| Formula | Symmetry | Case | Functional | Remark | Calculated bandgap [eV] | experiment |
|---|---|---|---|---|---|---|
| Hg2TeO3 | Pma2 | - | HSE06 | - | 2.97 | - |
| Mg3ZnO4 | C2/m | - | r²SCANh | - | 5.07 | - |
| ordered RbIn<sub>0.5</sub>Ga<sub>0.5</sub>H<sub>2</sub> | Amm2 | - | HSE06 | - | 1.49 | - |
| ZrTa<sub>3</sub>N<sub>3</sub> | P6<sub>3</sub>mc | - | r2SCAN | - | 0.00 | - |
| Al<sub>3</sub>CrO<sub>4</sub>(OH)<sub>4</sub> | Pm | - | r²SCAN+rVV10 | - | 3.64 | - |
| NaSrAlH<sub>6</sub> | F-43m | - | r²SCANh | - | 3.79 | - |
| Ba3PbS | R-3c | - | PBE | - | 0.22 | - |
| Cr<sub>2</sub>CoB<sub>2</sub> | Immm | no spin | r2SCAN | - | 0.00 | - |
| CdTiGeO<sub>5</sub> | C2/c | - | r2SCAN | - | 2.92 | - |
| Ti<sub>3</sub>Fe<sub>3</sub>C | P4/mmm | - | r2SCAN | - | 0.00 | - |
| Lu4I5Cl7 | C2 | - | HSE06 | - | 4.33 | - |
| elpasolite Rb2NaAlF6 | Fm-3m | - | r²SCAN0 | - | 10.93 | - |
| Pb2MnO4 | P42/mbc | - | r2SCAN | - | 0.94 | - |
| Rb2CoMnO4 | I-4 | - | r2SCAN | - | 0.00 | - |
| LiSi<sub>2</sub>BN<sub>4</sub> | Pmc2<sub>1</sub> | - | TASK | - | 5.72 | - |
| La<sub>2</sub>AsTe | R-3m | - | r2SCAN | - | 0.00 | - |
| KYPtSn | F-43m | - | HSE06 | - | 0.50 | - |
| PbFe<sub>2</sub>O<sub>4</sub> | R-3 | - | r²SCAN+U | - | 3.24 | - |
| palmierite-type strontium phosphate | - | - | r²SCAN+rVV10 | - | 6.48 | - |
| SrHgSnS<sub>4</sub> | Ama2 | - | HSE06 | - | 2.70 | band gap 2.72 eV (powder) |
| MgGe<sub>2</sub>Se<sub>3</sub> | P-3m1 | - | DD-RSH-CAM with spin-orbit coupling | - | 0.74 | - |
| Li2SiF6 | R3 | - | HSE06 | - | 11.02 | - |
| Ca2CuO3 | Immm | - | HSE06 | - | 3.35 | band gap 1.7 eV (electron spectroscopy) |
| Tb<sub>2</sub>PdAg | Fm-3m | - | PBE | 4f levels left out | 0.00 | - |